DFT results

Crystal, Symmetry, System, Method, Remark, Result, experiment
Si2CN4, Aea2, -, PBEsol, -, a 5.508 Å; unit-cell edge length b 14.01 Å; c 4.874 Å; mass per unit volume 2.194 g/cm³; nearest-neighbor distance averaged over all atoms 1.498 Å; shortest interatomic distance 1.209 Å, "a = 5.44, b = 13.58, c = 4.81 Å (powder, diffraction, on the paper's own axes)"
TiVO4, P-421m, "(100) surface, 6.8 Å film", PBEsol, doubtful, electronic density of states near the Fermi level (within about 0.2 eV) 0.299 states/eV per atom; spin polarisation near the Fermi level 72.26 %, -